First-principles data

Experimentally, NiWO4 (P2/c) has an ordered moment of 2.25 μB (for Ni, by neutron diffraction, on a single crystal).
Q: What does vdW-DF give for wolframite-type NiWO4 (alternating spin-up and spin-down (001) planes)?
A: The maximum spin magnetic moment on a single atom is 1.557 μ_B and the ΔE relative to the ferromagnetic (FM) start is -10.88 meV per Ni atom.

Q: What does GGA-PBE give for ScCdInO4 (scandium cadmium indium oxide) (R3m, No. 160) ((11-20) plane strained biaxially by -1%)?
A: The electron effective mass is 0.27 m0.

Q: What does GGA-PBEsol give for Pt5NiGe3Si (Amm2, No. 38)?
A: The a-axis lattice constant is 7.365 Å, the unit-cell parameter b is 3.463 Å, the cell length c is 11.95 Å, the mass density is 13.96 g/cc, the mean nearest-neighbor separation is 2.466 Å and the distance from platinum to the closest atom in its first coordination shell is 2.409 Å.

Task: estimate the MS2 result for Ta3Ga (Pm-3n).
Answer: volume 17 Å^3/atom

Experiment gives LaH2 (Fm-3m) a volume of 15.00 Å³/atom (diffraction).
Task: estimate the DFT-LDA result for fluorite-type LaH2 (Fm-3m).
Answer: volume 14 Å^3/atom

In experiments on unstrained FeBr2 (P-3m1), the ordered moment is 4.2 μB (for Fe, 4.2 K).
Q: What does rev-vdW-DF2 give for CdI2-type FeBr2 (P-3m1, No. 164) (+2% axial strain in the [11-20] direction)?
A: The electronic density of states near the Fermi level (within about 0.2 eV) is 0.978 states/eV per atom, the mean Fermi velocity ⟨vF⟩ is 1.182 10⁵ m/s, the spin polarization ratio near the Fermi energy is -100 %, the maximum spin magnetic moment on a single atom is 3.455 μ_B, the strain energy Es is 1.696 meV per atom and the tension-positive uniaxial stress is 1.082 GPa.

Task: estimate the GGA-PBE result for VW2MoSi8 (vanadium tungsten molybdenum silicide) (P2/m, No. 10).
Answer: electronic density of states near the Fermi level (within about 0.4 eV) 0.257 states/eV per atom

Q: What does GW (G₀W₀@PBE) give for ordered Sn0.5Ge0.5O2 (P21/c, No. 14)?
A: The computed band-gap energy is 1.9 eV.

Q: What does MACE-MPA-0 (machine-learned potential) give for PbB2VO6 (R-3, No. 148) (remark: without LO-TO splitting)?
A: The highest-frequency Γ mode without LO–TO splitting is 1082 cm⁻¹.

Q: What does r²SCAN give for HfTa2C2Si (P-3m1, No. 164) (at p = 2.5 GPa)?
A: The computed band-gap energy is 0.0 eV.

Task: estimate the GGA-PBEsol result for ZrTi3O8 (C222) (remark: doubtful: it includes the strain energy of another functional's geometry).
Answer: formation energy -3.2 eV atom⁻¹

Q: What does rev-vdW-DF2 give for Ga2YB3As6 (P3m1, No. 156)?
A: The volume is 18 Å^3/atom.

Task: estimate the GGA-PBEsol result for MgAlPO5 (P21/c) (+3.38% shear strain between [010] and [001]) (remark: without LO-TO splitting).
Answer: highest-frequency Γ mode without LO–TO splitting 1154 cm⁻¹

Task: estimate the GGA-PBEsol result for CuPt-ordered GaAs0.5Sb0.5 (-0.5% axial strain in the [0001] direction).
Answer: a-axis lattice constant 4.172 Å, cell length c 20.34 Å, mass density 5.463 g/cc, mean nearest-neighbor separation 2.500 Å, distance from arsenic to the closest atom in its first coordination shell 2.445 Å and maximum distance from As to its first-shell neighbors 2.521 Å

Q: What does GGA-PBEsol give for ordered In0.5Ga0.5Te (I4/mcm, No. 140) (+2.4% [001] uniaxial strain, lateral dimensions fixed)?
A: The softest optical mode frequency at q = 0 (negative if unstable) is -41.53 cm⁻¹.

Q: What does GGA-PBEsol give for Mg4SSeTe2 (P-42m)?
A: The mass density is 3.376 g/cc, the mean nearest-neighbor separation is 2.573 Å, the a-axis lattice constant is 6.130 Å, the cell length c is 6.066 Å and the average nearest-neighbor distance at the 4-coordinate Mg site is 2.650 Å.

Q: What does WC give for δ′-Ti2N?
A: The electronic density of states near the Fermi level (within about 0.2 eV) is 0.416 states/eV per atom.

Task: estimate the GGA-PBEsol result for intermetallic WCo (Pm-3m, No. 221).
Answer: volume 13 Å^3/atom

Task: estimate the GGA-PBEsol result for ordered AlP0.4As0.4Sb0.2 (Imm2, No. 44).
Answer: formation energy -0.4 eV atom⁻¹

Task: estimate the PET-OMat-S (machine-learned potential) result for Hf3ZrCN3 (R3m, No. 160) (remark: without LO-TO splitting).
Answer: highest-frequency Γ mode without LO–TO splitting 594 cm⁻¹

Experiment gives PbSe (Fm-3m) a volume of 28.45 Å³/atom (120 K, diffraction).
Q: What does GFN1-xTB (tight binding) give for PbSe (lead selenide) (Cmcm, No. 63) (remark: doubtful: it relaxed to a cell whose proportions differ from the given one's by over 8%)?
A: The volume is 26 Å^3/atom.

Q: What does MACE-MPA-0 (machine-learned potential) give for AlInGa4P4As2 (Cm, No. 8) ((100) plane strained biaxially by +1%)?
A: The volume is 23 Å^3/atom.

As measured, NiCl2 (R-3m) has an ordered moment of 2.11 μB (for Ni).
Task: estimate the r²SCAN result for NiCl2 (nickel chloride) (P-3m1, No. 164).
Answer: maximum spin magnetic moment on a single atom 1.561 μ_B

As measured, unstrained AlSb (cubic, F-43m) has an electronic permittivity of 9.88.
Task: estimate the GGA-PBE result for wurtzite AlSb (+4.5% [11-20]/[0001] shear strain) (remark: doubtful).
Answer: average ε∞ 11.88